| Formula | Symmetry | Case | Method | Result | lab value |
|---|---|---|---|---|---|
| InZn2PdSr | Imm2 | - | hybrid DFT (HSE06) | electronic DOS in a window of about ±0.2 eV centered on the Fermi energy 0.477 states/eV per atom | - |
| La2Pd2PBiO2 | P4mm | under 10 GPa | DFT-PBEsol | electronic DOS in a window of about ±0.2 eV centered on the Fermi energy 0.418 states/eV per atom | - |
| SnSiC3 | R-3m | - | SCAN | electronic DOS in a window of about ±0.2 eV centered on the Fermi energy 0.108 states/eV per atom | - |
| NiRh2ScB | P4/mmm | +3% isotropic strain within the (110) plane | DFT-PBEsol | electronic DOS in a window of about ±0.2 eV centered on the Fermi energy 0.068 states/eV per atom; strain-induced change in total energy 24.05 meV/atom; avg. in-plane stress (+ = tension) 9.718 GPa | - |
| MoTaCN | Pmm2 | - | DFT-PBEsol | electronic DOS in a window of about ±0.2 eV centered on the Fermi energy 0.111 states/eV per atom; VRH shear modulus G 255.5 GPa; E_Hill 621.0 GPa; direction-averaged Drude plasma frequency 2.195 eV; Poisson's ratio (Hill) 0.215; longitudinal wave speed cL in a polycrystal 7.640 km/s | - |
| rutile-type RuO2 | - | - | r2SCAN+D3(BJ)-ATM | electronic DOS in a window of about ±0.2 eV centered on the Fermi energy 0.505 states/eV per atom; direction-averaged Drude plasma frequency 3.410 eV; free-carrier plasma energy in the ab plane 3.467 eV; intraband plasma frequency ωp (E ∥ c) 3.294 eV; ρ × λ (directional average) 14.16 10⁻¹⁶ Ω m²; basal-plane resistivity scaling figure of merit (ρ0λ) 13.78 10⁻¹⁶ Ω m² | plasma energy 5.22 eV (Drude term of Drude-Lorentz fit, bulk), plasma energy 3.16 eV (in the basal plane, reflectivity) |
| Cu5Ti | Cmmm | - | vdW-DF-C09 | electronic DOS in a window of about ±0.2 eV centered on the Fermi energy 0.768 states/eV per atom | - |
| Mo5Nb2Hf | I4/mmm | - | hybrid DFT (HSE06) | electronic DOS in a window of about ±0.2 eV centered on the Fermi energy 0.622 states/eV per atom | - |
| MnTeF | P3m1 | cell parameters taken from MnSeF | hybrid DFT (HSE06) | electronic DOS in a window of about ±0.2 eV centered on the Fermi energy 0.166 states/eV per atom; spin polarisation near the Fermi level 7.31 %; maximum atom-resolved spin moment 4.255 μB | - |
| In2ScBa | P4/mmm | cell parameters taken from BaYIn2 | OFR2 | electronic DOS in a window of about ±0.2 eV centered on the Fermi energy 0.821 states/eV per atom; ⟨vF⟩ 3.941 10⁵ m/s | - |
| Pb2Hg2S3Se | R-3m | - | r2SCAN+rVV10 | electronic DOS in a window of about ±0.2 eV centered on the Fermi energy 0.056 states/eV per atom | - |
| ZrTaMo2 | Fm-3m | on the lattice of ZrTaNb2 | DFT-PBEsol | electronic DOS in a window of about ±0.2 eV centered on the Fermi energy 1.290 states/eV per atom; ⟨vF⟩ 4.773 10⁵ m/s; direction-averaged Drude plasma frequency 7.602 eV; ρ × λ (directional average) 5.294 10⁻¹⁶ Ω m² | - |
| PdAu | P-6m2 | cell parameters taken from PtPd | DFT (r2SCAN) | electronic DOS in a window of about ±0.2 eV centered on the Fermi energy 0.519 states/eV per atom; ⟨vF⟩ 6.312 10⁵ m/s | - |
| Ir3Hf2Sc | P4/mmm | - | r2SCAN+SOC | electronic DOS in a window of about ±0.2 eV centered on the Fermi energy 0.559 states/eV per atom | - |
| CuMoHf2 | Fm-3m | - | hybrid DFT (HSE06) | electronic DOS in a window of about ±0.2 eV centered on the Fermi energy 0.538 states/eV per atom; ⟨vF⟩ 5.138 10⁵ m/s | - |
| SrLaAg2Ga2 | P-3m1 | - | WC | electronic DOS in a window of about ±0.2 eV centered on the Fermi energy 0.946 states/eV per atom | - |